{"compound": "monoclinic yttrium niobate", "space_group": "P2/c", "system": "(010) slab, film 10.8 angstroms in thickness", "method": "PW91", "valence band maximum below the vacuum level [eV]": 7.1}
{"compound": "BiSbTe3", "system": "two-dimensional (2D) nanosheet", "method": "DFT (PBEsol)", "valence band maximum below the vacuum level [eV]": 5.1}
{"compound": "ZrO2", "system": "(100) film, about 8 Å thick, with S for the outermost O", "method": "DFT (PBEsol)", "valence band maximum below the vacuum level [eV]": 6.6}
{"compound": "GaScO3", "space_group": "C2/m", "system": "(100) surface, 6.3 Å film", "method": "DFT (PBE)", "valence band maximum below the vacuum level [eV]": 6.6}
{"compound": "Si5GeP6", "system": "two-dimensional (2D) nanosheet", "method": "DFT (PBE)", "valence band maximum below the vacuum level [eV]": 5.8}
{"compound": "trigonal MgCdSSe", "space_group": "P3m1", "system": "(11-20) slab, film 10.4 angstroms in thickness", "method": "MS2", "valence band maximum below the vacuum level [eV]": 6.0}
{"compound": "C-type lutetium pyrosilicate", "system": "(110) slab, film 16.0 angstroms in thickness", "method": "BLYP", "valence band maximum below the vacuum level [eV]": 6.2}
{"compound": "In2TeSe", "space_group": "P63mc", "system": "sheet, 3 layers", "method": "HSE06 hybrid DFT", "remark": "doubtful", "valence band maximum below the vacuum level [eV]": 5.3}
{"compound": "gallium selenide", "system": "neutral V_Se in a sheet, 36-atom simulation cell, biaxially strained in-plane by +2%", "method": "DFT (PBEsol)", "valence band maximum below the vacuum level [eV]": 5.5}
{"compound": "orthorhombic W2SSe3", "space_group": "Pmn21", "system": "two-dimensional (2D) nanosheet, 2 layers thick", "method": "PBE+D3(BJ)", "remark": "doubtful", "valence band maximum below the vacuum level [eV]": 5.3}
{"compound": "orthorhombic Mg3NP", "space_group": "Pnma", "system": "(100) slab, film 8.9 angstroms in thickness", "method": "DFT-LDA", "valence band maximum below the vacuum level [eV]": 3.3}
{"compound": "orthorhombic Hg2SiO4", "space_group": "Fddd", "system": "two-dimensional (2D) nanosheet, 2 layers thick", "method": "DFT-LDA", "valence band maximum below the vacuum level [eV]": 7.0}
{"compound": "MoSeTe", "space_group": "R3m", "system": "sheet, 3 layers", "method": "r2SCAN+D3(BJ)", "remark": "doubtful", "valence band maximum below the vacuum level [eV]": 5.7}
{"compound": "4H-tin disulfide", "system": "two-dimensional (2D) nanosheet, 1L", "method": "PBE+D3", "valence band maximum below the vacuum level [eV]": 6.8, "experimental value": "SnS2 (P-3m1): ionisation energy = 6.44 eV (single crystal, 300 K, slight surface contamination, possible band bending, XPS)"}
{"compound": "beta-lead(II) oxide", "space_group": "Pbcm", "system": "two-dimensional (2D) nanosheet, 2 layers thick", "method": "DFT-LDA", "valence band maximum below the vacuum level [eV]": 5.1}
{"compound": "orthorhombic BaSrBi", "space_group": "Imm2", "system": "(100) slab, film 5.1 angstroms in thickness", "method": "PBE+D3", "valence band maximum below the vacuum level [eV]": 0.6}
{"compound": "tetragonal YSc2InN4", "space_group": "I-4m2", "system": "(100) slab, film 6.9 angstroms in thickness", "method": "r2SCAN meta-GGA", "valence band maximum below the vacuum level [eV]": 3.8}
{"compound": "SiGe", "space_group": "Pmma", "system": "(100) surface, 15.8 Å film, hydrogen-capped", "method": "TPSS", "valence band maximum below the vacuum level [eV]": 4.5}
{"compound": "cubic strontium hydride", "space_group": "Fm-3m", "system": "(111) slab, film 10.2 angstroms in thickness", "method": "DFT (PBE)", "valence band maximum below the vacuum level [eV]": 4.2}
{"compound": "rhombohedral bismuth sulfide", "space_group": "R-3m", "system": "two-dimensional (2D) nanosheet, 2 layers thick", "method": "r2SCAN+rVV10", "valence band maximum below the vacuum level [eV]": 6.4}
{"compound": "rhombohedral CaBaS2", "space_group": "R-3m", "system": "(11-20) slab, film 8.5 angstroms in thickness", "method": "optB86b-vdW", "valence band maximum below the vacuum level [eV]": 4.3}
{"compound": "Sc3GaN4", "space_group": "I4/mmm", "system": "(100) surface, 9.0 Å film", "method": "HSE06 hybrid DFT", "valence band maximum below the vacuum level [eV]": 4.4}
{"compound": "GaAl4P5", "space_group": "I-4", "system": "(100) surface, 17.4 Å film", "method": "DFT (PBE)", "valence band maximum below the vacuum level [eV]": 5.6}
{"compound": "tetragonal hafnium oxide", "space_group": "P42/nmc", "system": "(100) slab, film 3.5 angstroms in thickness", "method": "HSE06@PBE", "valence band maximum below the vacuum level [eV]": 7.2}
{"compound": "Bi2Sb4Se9", "system": "two-dimensional (2D) nanosheet", "method": "r2SCAN meta-GGA", "valence band maximum below the vacuum level [eV]": 5.7}
{"compound": "Y2Ni2BiSb", "space_group": "R3m", "system": "(11-20) surface, 4.5 Å film", "method": "r2SCAN meta-GGA", "valence band maximum below the vacuum level [eV]": 3.5}
{"compound": "BP", "space_group": "Fmm2", "system": "sheet, 3 layers", "method": "DFT-LDA", "valence band maximum below the vacuum level [eV]": 5.3}
{"compound": "orthorhombic HfSnO4", "space_group": "Cmmm", "system": "(010) slab, film 13.8 angstroms in thickness", "method": "DFT (PBE)", "valence band maximum below the vacuum level [eV]": 7.3}
{"compound": "2H-tungsten disulfide", "system": "two-dimensional (2D) nanosheet, 4 layers thick", "method": "PBE0@PBE", "valence band maximum below the vacuum level [eV]": 5.7, "experimental value": "WS2 (R3m): ionisation energy = 5.74 eV (film, 1 layer)"}
{"compound": "trigonal magnesium germanium nitride", "space_group": "P3m1", "system": "(11-20) slab, film 9.6 angstroms in thickness", "method": "DFT (PBE)", "valence band maximum below the vacuum level [eV]": 4.8}
{"compound": "gallium arsenide", "system": "(110) slab, film 8.0 angstroms in thickness", "method": "LAK", "valence band maximum below the vacuum level [eV]": 5.3, "experimental value": "ionisation energy = 5.5 eV (zinc blende, single crystal, (110) face, cleaved in UHV)"}
{"compound": "Ga5As4Sb", "space_group": "Imm2", "system": "(100) surface, 8.2 Å film", "method": "DFT (PBE)", "valence band maximum below the vacuum level [eV]": 4.7}